Crystal	Symmetry	Case	Functional	Remark	Result	measured
C8 Ta7 Ti1	Pmmm, No. 47	-	DFT (PBE)	-	density of states within about 0.4 eV of the Fermi level 0.312 states/eV per atom	-
As4 B2 Ba3	P212121, No. 19	biaxial ε∥ = +2%, (010) plane	r2SCAN meta-GGA	doubtful	mean electron effective mass 1.19 electron masses	-
Li2 Nb2 O7 Sr1	I4/mmm, No. 139	biaxial ε∥ = +1%, (001) plane	DFT (PBE)	-	mean electron effective mass 0.43 electron masses	-
Al1 Cu1 I4	-	2D sheet, +1% equibiaxial in-plane strain	DFT (PBE)	-	ionization potential 4.82 eV	-
Ba5 Fe2 O14 V3	P-3m1, No. 164	-	PBE+U	-	net magnetic moment 0.38 μB per atom	-
YZn3C2	P6/mmm	-	DFT (PBE)	-	density of states within about 0.2 eV of the Fermi level 0.418 states/eV per atom	-
BaFe2TiO6	R3	-1% uniaxial strain along [0001]	DFT (PBEsol)	-	volume 11.4 Å³ per atom	-
I-AuBr	I41/amd	+2% biaxial strain in the (110) plane, other dimensions held	HSE06@PBE	-	computed smallest direct gap 2.573 eV	-
4H-gallium nitride	P63mc, No. 186	initial space group P63mc	PBE+D3(BJ)	-	volume 11.1 Å³ per atom	-
As3 B2 Sb1	P-6m2, No. 187	biaxial ε∥ = -1%, (0001) plane	PBE+D3(BJ)	doubtful: the k-mesh, or the interpolation on it, may be too coarse	mean distance to the nearest neighbour 2.189 Å; shortest distance from Sb to its first shell of neighbours 2.632 Å; longest distance from Sb to its first shell of neighbours 2.632 Å	-
Ba2 Nb1 O6 Ti1	P4/mmm, No. 123	same cell size and shape as Pb2TiNbO6	DFT (PBEsol)	-	computed band gap 0.00 eV	-
Li3 O8 Pd1 Ru3	R-3m, No. 166	same cell size and shape as Li3Fe3PdO8	SCAN	doubtful: the run may have ended in a false, metastable or unconverged electronic or spin state	net magnetic moment 0.00 μB per atom	-
Bi1 O1 Sb1 Zn1	P4/nmm, No. 129	at a pressure of 3 GPa	DFT (PBEsol)	-	volume 19.1 Å³ per atom	-
Cd1 Mn1 O2	C2/m, No. 12	ε_[100] = +0.8%, uniaxial	PBE+U	doubtful	volume 12.4 Å³ per atom	-
Ru2 Ta1 Ti1	P4/mmm, No. 123	+4.5% [110]/[001] shear strain	r2SCAN meta-GGA	doubtful	density of states within about 0.2 eV of the Fermi level 0.792 states/eV per atom	-
Nb3 S8 W1	P-6m2, No. 187	biaxial ε∥ = -1%, (0001) plane	PBE+D3(BJ)	-	volume 18.0 Å³ per atom	-
ordered NbW0.5Mo1.5	Cmm2, No. 35	-3% biaxial strain in (001), no Poisson relaxation	DFT (PBE)	-	mean distance to the nearest neighbour 2.696 Å; shortest distance from W to its first shell of neighbours 2.698 Å; longest distance from W to its first shell of neighbours 3.196 Å	-
aluminum antimonide	F-43m, No. 216	same cell size and shape as GaSb	optB86b-vdW	-	Poisson's ratio (Hill average) 0.282; longitudinal speed of sound in a polycrystal 4.730 km/s; transverse speed of sound in a polycrystal 2.604 km/s; elastic Debye temperature 280.4 K	unstrained AlSb (F-43m): Poisson's ratio = 0.268 (isotropic average of measured elastic constants), longitudinal speed of sound = 4.85 km/s (298 K), transverse speed of sound = 2.84 km/s, Debye temperature = 292 K
rocksalt indium nitride	-	-	GFN1-xTB (tight binding)	-	shear modulus (Hill average) 73.14 GPa; Young's modulus (Hill average) 183.9 GPa; elastic constant C11 292.7 GPa; elastic constant C12 42.94 GPa; elastic constant C44 50.34 GPa	-
SnSi5	Imm2	-	DFT (PBEsol)	-	lattice constant a 3.965 Å; lattice constant b 11.89 Å; lattice constant c 5.626 Å; density 3.245 g/cm³; mean distance to the nearest neighbour 2.385 Å; shortest distance from Sn to its first shell of neighbours 2.548 Å	-
rutile WO2	P42/mnm	-	r2SCAN meta-GGA	-	density of states within about 0.2 eV of the Fermi level 0.233 states/eV per atom	-
Ru6 Ta5 Ti1	P2/m, No. 10	-	TPSS	-	density of states within about 0.4 eV of the Fermi level 0.605 states/eV per atom	-
BN	-	sheet	r2SCAN+SOC	-	ionization potential 6.03 eV	-
Fe1 Mn5 Sn2	Amm2, No. 38	ε_[010] = +1%, uniaxial	PET-OMat-S (machine-learned potential)	-	energy relative to the unstrained cell 0.877 meV/atom; uniaxial stress, positive in tension 2.166 GPa	-
SiGe	P63/mmc	-	GFN1-xTB (tight binding)	-	volume 18.6 Å³ per atom	-
Mg7Sn	P-6m2	-	vdW-DF-cx	-	volume 23.0 Å³ per atom	-
face-centered cubic copper	-	-	DFT (PBE)	-	density of states at the Fermi level 0.308 states/eV per atom; mean Fermi velocity 10.80 10⁵ m/s; shear modulus (Hill average) 51.57 GPa; Young's modulus (Hill average) 138.0 GPa; elastic constant C11 178.1 GPa; elastic constant C12 124.5 GPa	shear modulus = 46 GPa (fcc), Young's modulus = 124 GPa (bulk), C11 = 168.4 GPa (cubic, single crystal, 298 K), C12 = 123 GPa (fcc, single crystal, 298 K)
face-centered cubic cobalt	-	biaxial ε∥ = -2.4%, (001) plane	DFT (PBE)	-	net magnetic moment 1.66 μB per atom	unstrained Co (fcc, Fm-3m): saturation moment per atom = 1.7 μB (approximate value)
Ce3 Tl1	Pm-3m, No. 221	-	DFT (PBEsol)	-	density 9.928 g/cm³; mean distance to the nearest neighbour 3.331 Å; lattice constant a 4.710 Å; mean distance from the Tl site to its 12 nearest neighbours 3.331 Å	-
Eu1 K2 Sb5	Cmc21, No. 36	-	PBE+U	-	volume 36.4 Å³ per atom	-
O6 Pb1 Ru1 Sr2	I4/m, No. 87	-	DFT (PBE)	-	largest spin moment on one atom 1.335 μB	-
Al1 La1 O7 Si2	C2, No. 5	-	DFT (PBEsol)	-	volume 11.6 Å³ per atom	-